[PBE] AgLiO (space group I4/mmm): net magnetization = 0.00 μ_B/atom
[r²SCAN] BaHf(BO3)2 (space group R-3c): shear modulus = 38 GPa, elastic modulus = 101 GPa
[r²SCAN] F13Pd2Tl5 (space group Cmmm): V/N = 15.6 Å³ per atom
[PBE] Mn6Pt5Rh5Zn4 (space group P4/m): net magnetization = 0.00 μ_B/atom
[vdW-DF3-opt2] Br5ClRb2Sn (space group I4mm): net magnetization = 0.00 μ_B/atom
[HSE06] Lu2O5Ti (space group Pnma): net magnetization = 0.00 μ_B/atom
[r²SCAN] F3O3PTe (space group Cc): heat of formation = -2.15 eV per atom
[r2SCAN+D4] NH4ClO2 (space group P-421m): ρ_calc = 1.96 g/cc, energy relative to competing phases = 452 meV per atom
[HSE06] IrNi3O6 (space group R3): Eg (HSE06) = 0.80 eV
[PBE] AlLi9 (space group P4/mmm): ρ_calc = 0.78 g/cc, cohesive energy = 1.82 eV per atom, total density of states (TDOS) at EF = 0.45 per eV per atom
[r²SCAN] BaCoO2 (space group P3_121): ρ_calc = 5.72 g/cc, energy relative to competing phases = 12 meV per atom, cohesive energy = 5.12 eV per atom
[r²SCAN] Ag4Ni5O10 (space group P3m1): ρ_calc = 7.14 g/cc, energy relative to competing phases = 42 meV per atom, cohesive energy = 4.10 eV per atom, total density of states (TDOS) at EF = 0.45 per eV per atom
[PBE] As2Cr2Sr (space group I4/mmm): maximum on-site magnetic moment = 2.49 μ_B, saturation magnetic polarisation Js = 0.00 T, absolute value of the spin polarization at EF = 0.0 %, energy of the lowest non-ferromagnetic order relative to the ferromagnetic state = -138 meV per magnetic atom; vs experiment: ordered moment 1.9 μB (polycrystal, for Cr, 12 K, neutron powder diffraction)
[r2SCAN+rVV10] CsSbTe2 (space group R-3m): net magnetization = 0.00 μ_B/atom
[PBE] Hf4ReCu3 (space group I41/amd): heat of formation = -0.20 eV per atom
[r²SCAN] LaZnAl3 (space group I4mm): shear modulus = 53 GPa, elastic modulus = 129 GPa
[r²SCAN] Be4MnP (space group F-43m): shear modulus = 151 GPa, elastic modulus = 340 GPa
[r²SCAN] AgLaF4 (space group I4/mcm): V/N = 16.0 Å³ per atom
[r2SCAN+rVV10] F12Li3Ru2 (space group Cmm2): V/N = 11.2 Å³ per atom
[a fit to the RPA's screening (on r2SCAN's bands)] Ba(NH2)2 (barium diamide) (space group C2/m): reciprocal screening length = 1.23 Å⁻¹
[r²SCAN] O4OsRb2 (space group P6_3/mcm): net magnetization = 0.29 μ_B/atom
[PBE] LiMg2MnO4 (space group C2/c): calculated smallest valence-to-conduction band separation at the same k-point = 1.07 eV
[r²SCAN] BaZn6Al2 (space group R-3m): heat of formation = -0.14 eV per atom
[PBE] F6K2LiSc (space group Fm-3m): calculated smallest valence-to-conduction band separation at the same k-point = 6.87 eV